Computed values

Q: What does GGA-PBEsol give for FeCo₇ [P6̄m2] ((0001) biaxial strain, ε = +0.8%)?
A: The net magnetic moment is 1.65 μB per atom.

Task: estimate the SCAN result for FeNbO₄ (iron(III) niobate) [Cmmm] (remark: not the ground state).
Answer: net magnetic moment 0.83 μB per atom

When MnP (Pnma) is measured, the saturation moment per atom is 0.6 μB (low-temperature saturation value).
Task: estimate the r²SCAN result for MnP (manganese phosphide) [P6₃/mmc] (remark: not the ground state).
Answer: net magnetic moment 1.47 μB per atom

Task: estimate the GGA-PBE result for Ca₂Mn₆As₅ [I4/mmm].
Answer: net magnetic moment 0.98 μB per atom

Task: estimate the LDA result for MgMnO₂ [P4/mmm] (remark: not the ground state).
Answer: net magnetic moment 0.77 μB per atom

Q: What does GGA-PBE give for Rb₄FeSbCl₁₂ [P4/mmm] ((001) biaxial strain, ε = -1%)?
A: The net magnetic moment is 0.28 μB per atom.

Measurements on Ni0.75Pd0.25 (alloy, Fm-3m) find a saturation moment per atom of 0.59 μB.
Q: What does GGA-PBE give for Ni₃Pd [Fm3̄m]?
A: The net magnetic moment is 0.57 μB per atom.

Task: estimate the LDA result for CuGaCr2Se6 [R3] (+0.5% uniaxial strain along [0001]).
Answer: net magnetic moment 0.43 μB per atom

Q: What does GGA-PBEsol give for Pr₂TiCoO₆ [Fm3̄m]?
A: The net magnetic moment is 0.41 μB per atom.

Q: What does LDA give for Sc₅NiN₆ [P3̄m1]?
A: The net magnetic moment is 0.08 μB per atom.

Q: What does GGA-PBE give for Fe₅Ni [R3̄m] (under biaxial strain of +1.6% in the (112̄0) plane, other dimensions fixed)?
A: The net magnetic moment is 2.31 μB per atom.

Task: estimate the r²SCAN result for Mn₂Nb₂O₇ [Fd3̄m].
Answer: net magnetic moment 0.00 μB per atom